A H_O center (6-fold site) in Ba3SrTa2O9 (P-3m1) (sublattice concentration 1/27) was studied in DFT-LDA (remark: doubtful: it includes the strain energy of another functional's geometry), where its substitutional energy equals 5.46 eV.
Within r2SCAN+SOC, the (111) surface of UIr3 (Pm-3m) (11.6 Å film) is found to have a D(E) averaged from about 0.2 eV below to about 0.2 eV above E_F of 1.039 states/eV per atom.
Ta substituting for Sc in ScZrGa4 (Imm2) (12.5% Ta) was studied in r2SCAN+SOC, where its D(E) averaged from about 0.4 eV below to about 0.4 eV above E_F equals 0.339 states/eV per atom.
An In_Au center in BaAuSn3 (I4mm) (sublattice concentration 1/5) was studied in DFT (r2SCAN), where its D(E) averaged from about 0.4 eV below to about 0.4 eV above E_F equals 0.320 states/eV per atom.
A Pb_Al center in Ta5AlSi2 (Fmmm) (sublattice concentration 1/4) was studied in hybrid DFT (HSE06), where its D(E) averaged from about 0.4 eV below to about 0.4 eV above E_F equals 0.231 states/eV per atom.
An Ag_Au center (site 2 of 2) in Sc5ZrAu4 (P4/mmm) (sublattice concentration 1/16) was studied in DFT-LDA (remark: doubtful: it includes the strain energy of another functional's geometry), where its substitutional energy equals 0.97 eV.
Within r2SCAN+rVV10, the (110) face of La2Fe2P2N (C2/m) (10.4-Å-thick slab) is found to have a vacuum work function of 2.17 eV.
The (001) surface of LaRhSi2 (Cmcm) (4.2 Å film) was studied in DFT (r2SCAN), where its calculated electronic band gap equals 0.00 eV. When bulk LaRhSi2 (oC16 (CeNiSi2 type), Cmcm) is measured, the band gap is 0 eV (a metal, no gap).
Within r2SCAN+D3(BJ), HfZrS6 (Pm) is found to have a hole effective mass (harmonic mean over directions) of 0.699 m_0, a G_VRH of 27.80 GPa, a Young's modulus (Voigt–Reuss–Hill average) of 69.06 GPa, a formation energy referenced to the P21/m phases of HfS3 and ZrS3 of 0.689 meV/atom and a Poisson's ratio ν_H in the Hill approximation of 0.242.
Within r2SCAN+rVV10, In substituting for Zr (site 1 of 2) in HfZr2TiSe8 (P3m1) (1 in 8) is found to have a substitutional energy of 3.99 eV.
LaPdAg2In4 (R-3m) was studied in hybrid DFT (HSE06), where its D(E) averaged from about 0.4 eV below to about 0.4 eV above E_F equals 0.352 states/eV per atom.
Within HSE06+D3(BJ), Y2ScH3I6 (Cm) is found to have a volume of 24.0 Å3/atom.
Within optB86b-vdW, a neutral V_Rh center (14-fold site) in Ti2NbRh3 (P4/mmm) (24-atom host supercell) is found to have a D(E) averaged from about 0.4 eV below to about 0.4 eV above E_F of 0.874 states/eV per atom.
Within HISS+SOC, a sheet of CaBiBS4 (C2/m) (2-layer-thick film) is found to have a calculated electronic band gap of 3.03 eV.
A Si_P center (next to 3 Ga and 1 In) in InGa2P3 (P2) (sublattice concentration 1/12) was studied in DFT (r2SCAN), where its lattice parameter along the a axis equals 5.586 Å, its b-axis length equals 5.612 Å, its unit cell dimension c equals 8.924 Å, its average distance from the impurity site to the 4 nearest atoms equals 2.436 Å and its change in average atomic volume equals 0.660 %.
Within DFT (r2SCAN), a neutral V_Ca center in Ca2YAu3 (Cmmm) (24-atom host supercell) is found to have a D(E) averaged from about 0.4 eV below to about 0.4 eV above E_F of 0.639 states/eV per atom.
A Zn_In center in InAl5P3Sb3 (P3m1) (sublattice concentration 1/4) was studied in hybrid DFT (HSE06) (remark: doubtful: it includes the strain energy of another functional's geometry), where its substitutional energy equals -0.43 eV.
A Pb_In center (4-fold site) in Au2CuIn2Sn (P-4m2) (sublattice concentration 1/8) was studied in r2SCAN+SOC (remark: doubtful: it includes the strain energy of another functional's geometry), where its substitutional energy equals 0.67 eV.
Ti substituting for In (site 2 of 2) in monoclinic InVO4 (C2/m) (1 in 4) was studied in DFT (r2SCAN), where its substitutional energy equals -3.34 eV.
An Au_Cu center in kaliochalcite (KH3Cu2S2O10) (sublattice concentration 1/4) was studied in mTASK, where its maximum site-projected spin moment equals 0.733 Bohr magnetons.
F substituting for O (next to 6 Sr) in Sr3CaO4 (Pm-3m) (1 in 16) was studied in DFT (PBEsol) (remark: doubtful), where its substitutional energy equals 0.56 eV.
Within DFT (PBEsol), the (010) face of PdCrO4 (Cmmm) (9.5-Å-thick slab) is found to have a D(E) averaged from about 0.2 eV below to about 0.2 eV above E_F of 0.488 states/eV per atom, a spin polarisation in the vicinity of the Fermi level of 38.29 % and a maximum site-projected spin moment of 1.076 Bohr magnetons.
Within hybrid DFT (HSE06), a Ge_Ga center (site 2 of 6) in ordered Ga0.75Al0.25P0.75Sb0.25 (P3m1) (sublattice concentration 1/18) (remark: doubtful: it includes the strain energy of another functional's geometry) is found to have a substitutional energy of 1.40 eV.
Within DFT (r2SCAN), Sr3MnNi2O9 (P-3m1) is found to have an E_f of -2.02 eV per atom.
Within LMBJ, CuRhSiS4 (Imma) is found to have a calculated widest band gap in the vicinity of the Fermi level of 1.279 eV and a calculated ε(lowest unoccupied) − ε(highest occupied) of 1.279 eV.
IrRuO4 (P21/c) was studied in AM05 (remark: doubtful: it includes the strain energy of another functional's geometry), where its formation energy referenced to the Pa-3 phases of RuO2 and IrO2 equals -10.60 meV/atom.
InAgCu6Ni4Sn4 (C2/m) was studied in DFT (r2SCAN), where its mean nearest-neighbour (NN) distance of silver for a coordination number of 14 equals 2.919 Å and its mean nearest-neighbour (NN) distance of indium for a coordination number of 14 equals 2.937 Å.
Within hybrid DFT (HSE06), the (010) face of ordered GaP0.5As0.5 (P21/m) (17.6-Å-thick slab) is found to have a calculated electronic band gap of 1.17 eV. Measurements on bulk GaP0.5As0.5 (alloy, F-43m) find a band gap of 2.0 eV (300 K).
Within DFT (r2SCAN), Y3Pt2AgIn3 (P-62m) is found to have a lattice parameter along the a axis of 7.746 Å, a unit cell dimension c of 3.816 Å, a D_calc of 9.288 g/cm3, an average nearest-neighbour interatomic distance of 2.893 Å and a minimum interatomic distance of 2.806 Å.
The (110) face of NiGe2 (Fm-3m) (10.0-Å-thick slab) was studied in DFT (r2SCAN), where its D(E) averaged from about 0.2 eV below to about 0.2 eV above E_F equals 0.347 states/eV per atom.
Within hybrid DFT (HSE06), a neutral V_Te center (site 6 of 6) in Cd3HgZn2Te6 (P1) (36-atom host supercell) is found to have a calculated widest band gap in the vicinity of the Fermi level of 1.801 eV and a calculated ε(lowest unoccupied) − ε(highest occupied) of 1.801 eV.
MoPt2SiGe2 (Pmc21) was studied in mBEEF, where its D(E) averaged from about 0.4 eV below to about 0.4 eV above E_F equals 0.235 states/eV per atom.